| crystal | symmetry | system | experiment | theory | remark | net moment [μB/atom] |
|---|---|---|---|---|---|---|
| Cr3Au5 | Cmmm | at 4 GPa | - | HSE06 | not the ground state | 1.70 |
| RhFe4Cr | F-43m | - | - | r²SCAN | - | 2.54 |
| Ag3TiHf | P4mm | - | - | SCAN+rVV10 | - | 0.07 |
| Ni5Ge | C2/m | - | - | BEEF-vdW | - | 0.13 |
| Cu2CeLaGe2 | P-6m2 | fixed LaCeCu2Si2 cell | - | r²SCAN | - | 0.17 |
| Sc2VAlO6 | R3 | - | - | HSE06 | - | 0.20 |
| Fe6HfGe6 | P6/mmm | (10-10)-plane biaxial strain: -2.4%, cell clamped out of plane | - | BLYP | - | 0.57 |
| Co2Si | Fm-3m | - | - | TPSS | - | 0.12 |
| MoVSnS6 | P3m1 | under 3 GPa | - | r2SCAN+rVV10 | - | 0.12 |
| MoNa3O4 | I-42m | fixed Na3CrO4 cell | - | HSE06 | - | 0.12 |
| Co2Np | R-3m | - | - | SCAN+rVV10 | doubtful | 0.02 |
| Bi2PrZn3 | P-3m1 | (0001) in-plane biaxial strain of +3.6% | - | r²SCAN | - | 0.41 |
| AlFe2B2 | Cmmm | ↑↑ spin arrangement | AlFe2B2 (orthorhombic AlFe2B2 type, Cmmm): saturation moment per atom = 0.5 μB (powder, SQUID magnetometry) | PBEsol | - | 0.47 |
| SnV2PtS8 | P2/m | - | - | rVV10 | - | 0.15 |
| Mn7Pd9 | I4/mmm | - | - | r²SCAN | not the ground state | 2.01 |
| Ni2Pt2Fe3Mn3 | P4mm | - | - | HSE06 | doubtful: it relaxed to a cell whose proportions differ from the given one's by over 8% | 2.45 |
| Co2Cu5Al | R-3m | +1.5% uniaxial strain along [0001] | - | SOGGA | - | 0.39 |
| InCu4Co | F-43m | (001) in-plane biaxial strain of +1.6% | - | r²SCAN | doubtful: the cells may be in different spin or electronic states, so their differences needn't come from the stated change | 0.33 |
| Sn2Al6Mn | P-62m | - | - | PBEsol | - | 0.05 |
| Fe | Fm-3m | +0.5% strain applied along the [111] axis | unstrained Fe (Im-3m): saturation moment per atom = 2.22 μB (bulk) | WC | doubtful: differences from other cells or methods may come from unequal k-meshes, smearings or other settings | 0.38 |
| Ni2PdFe2Mn | Pmmm | under 4.5 GPa | - | PBEsol | - | 0.00 |
| PdIr2CoY2 | C2/m | - | - | HSE06 | not the ground state | 0.41 |
| CoFeSr6C8 | P-1 | - | - | PBEsol | - | 0.06 |
| VHf2TiO8 | C222 | - | - | HSEsol | - | 0.08 |
| PdPtFe4 | F-43m | +1% strain applied along the [001] axis | - | PBEsol | - | 1.65 |
| MnIn3Mg2S8 | R-3m | - | - | r²SCAN | - | 0.29 |
| Fe2PtCo3Ir2 | Pmmm | - | - | PBEsol | - | 1.01 |
| AuMn5 | P-62m | - | - | OFR2 | - | 3.09 |
| GaIr2Fe4Ge | P-4m2 | - | - | HSEsol | - | 1.58 |
| Cu3Ag2Co2 | R3m | under 3 GPa | - | r²SCAN | - | 0.53 |
| CrNb3C2N2 | P3m1 | ferromagnetic | - | HSE06 | - | 0.34 |
| Mn2CaK2Te4 | Cm | - | - | HSE06 | - | 0.00 |